Simulation summary

Calculations on Li3AlGa2O6 (space group C2/m) with HSE06 hybrid DFT yield a computed direct band gap of 6.764 eV.

With SCAN, we obtain for YAlCO (space group P63mc) a computed direct band gap of 2.477 eV.

Calculations on Sr2Ag2MgO2Se2 (space group I4/mmm) with r2SCAN meta-GGA yield a computed direct band gap of 1.421 eV.

Calculations on InGa5ScP7 (space group R3m) with r2SCAN meta-GGA yield a computed direct band gap of 1.559 eV.

With HSEsol, we obtain for InGa6As5Sb2 (space group Imm2) (+2% biaxial strain in the (001) plane) a computed direct band gap of 0.524 eV, an E(ε) − E(0) of 6.544 meV per atom and a mean in-plane stress (negative in compression) of 2.079 GPa.

With optPBE-vdW, we obtain for Kr (space group Pm-3n) (P = 3 GPa) a computed direct band gap of 7.008 eV. When Kr (Fm-3m) at ambient pressure is measured, the band gap is 11.6 eV (exciton series limit in absorption and reflection).

With DFT (PBEsol), we obtain for K2Mg2Si2O7 (space group P-31m) a computed direct band gap of 5.091 eV.

With LDA+SOC, we obtain for AuCoS2 (space group R-3m) (remark: doubtful: the gap is so narrow that the bands may be crossed or inverted) a computed direct band gap of 0.767 eV.

With DFT-LDA, we obtain for NaYSeTe (space group I212121) (+0.8% biaxial strain in the (001) plane) a computed direct band gap of 2.188 eV.

Calculations on Sr6SSe3Te2 (space group C2/m) with HSE06 hybrid DFT yield a computed direct band gap of 2.808 eV and a m_h* (harmonic average over directions) of 0.442 m_0.

Calculations on Ag2PbO2 (space group C2/c) ((010) plane strained biaxially by +2.4%) with DFT (PBEsol) yield a computed direct band gap of 1.295 eV.

With HSE06 hybrid DFT, we obtain for Ca3NbN3 (space group Cmcm) a computed direct band gap of 1.193 eV.

With rev-vdW-DF2, we obtain for CaLaAsSe (space group R3m) a computed direct band gap of 1.151 eV.

Calculations on BeCd2Te3 (space group P3m1) ((0001) plane strained biaxially by -1.2%) with GLLB-SC yield a computed direct band gap of 1.794 eV.

Calculations on Sr4PBiO (space group I4mm) with HSEsol yield a computed direct band gap of 1.687 eV.

Calculations on RbTlPdF3Br (space group Pm) ((001) plane strained biaxially by -1%) with HSE06 hybrid DFT yield a computed direct band gap of 2.895 eV.